Calculated properties

triclinic Al$_{2}$PSb [P1, triclinic]
functional: WC
remark: doubtful: it includes the strain energy of another functional's geometry
E$_{f}$: -0.3 eV atom⁻¹

calcite-type NiCO$_{3}$, under uniaxial strain of +2% in the [1$\bar{1}$00] direction, other dimensions fixed
functional: SCAN
remark: not the ground state
maximum site-projected spin moment: 1.722 μB
lab value: NiCO3 (R-3c): ordered moment = 1.9 μB (for Ni, at 4.5 K, by neutron diffraction, on a powder)

tetragonal HfTi$_{3}$O$_{8}$ [P422, tetragonal]
functional: DD-PBE0+SOC
energy at which optical absorption first reaches 10 per micrometre: 3.851 eV
power reflection coefficient at 589 nm: 18.41 %
refractive index at 589 nm: 2.503
optical constant k at λ = 589 nm: 0.000
refractive index at 193 nm: 2.750
optical constant k at λ = 193 nm: 1.583

trigonal MgZn$_{5}$Se$_{2}$Te$_{4}$ [P3m1, trigonal], under biaxial strain of +2.4% in the (0001) plane, other dimensions fixed
functional: GLLB-SC
calculated E$_{g}$^dir: 1.374 eV

orthorhombic YScInN$_{3}$ [Imm2, orthorhombic], under uniaxial strain of +1.5% in the [001] direction, other dimensions fixed
functional: PBEsol
avg. NN distance r$_{NN}$: 2.297 angstrom
shortest Sc nearest-neighbour distance: 2.256 angstrom
first-shell Sc bond distance (max.): 2.347 angstrom

rhombohedral In$_{4}$SeS [R$\bar{3}$m, rhombohedral], at 2 GPa
functional: r2SCAN
atomic volume: 25 Å³ per atom

cubic Be$_{4}$RuGe [F$\bar{4}$3m, cubic]
functional: optPBE-vdW
remark: without LO-TO splitting
top zone-centre optical mode: 744 cm^-1

orthorhombic BaSr$_{3}$O$_{8}$ [Pmm2, orthorhombic], +3.38% [001]/[100] shear strain
functional: r2SCAN
avg. NN distance r$_{NN}$: 1.845 angstrom
shortest O nearest-neighbour distance: 1.498 angstrom
first-shell O bond distance (max.): 1.515 angstrom

monoclinic CuAgSi$_{4}$As$_{6}$ [Cm, monoclinic]
functional: PBEsol
average As-site bond length (4 nearest neighbors): 2.399 angstrom

tetragonal Sr$_{3}$Ga$_{2}$O$_{6}$ [I4/mmm, tetragonal]
functional: PBEsol
E$_{f}$: -2.5 eV atom⁻¹

cubic MgTaRuIr [F$\bar{4}$3m, cubic]
functional: rSCAN
remark: doubtful: the gap is so narrow that the bands may be crossed or inverted
calculated E$_{g}$^dir: 0.033 eV

rhombohedral GaBiO [R$\bar{3}$m, rhombohedral]
functional: r2SCAN+rVV10
calculated energy band gap: 0.0 eV

La2NiP [Pnma]
functional: LDA
remark: doubtful: it includes the strain energy of another functional's geometry
E$_{f}$: -0.9 eV atom⁻¹

tetragonal ZrPt$_{6}$Ag [P4/mmm, tetragonal]
functional: HSE06
remark: doubtful: it includes the strain energy of another functional's geometry
E$_{f}$: -0.7 eV atom⁻¹

InGa2B2Bi5 [R3m]
functional: PBEsol
atomic volume: 28 Å³ per atom

orthorhombic AgAl [Cmcm, orthorhombic]
functional: PET-MAD-S 1.6 (machine-learned potential)
atomic volume: 17 Å³ per atom
lab value: AgAl (R-3m): volume = 17.18 Å³/atom (diffraction)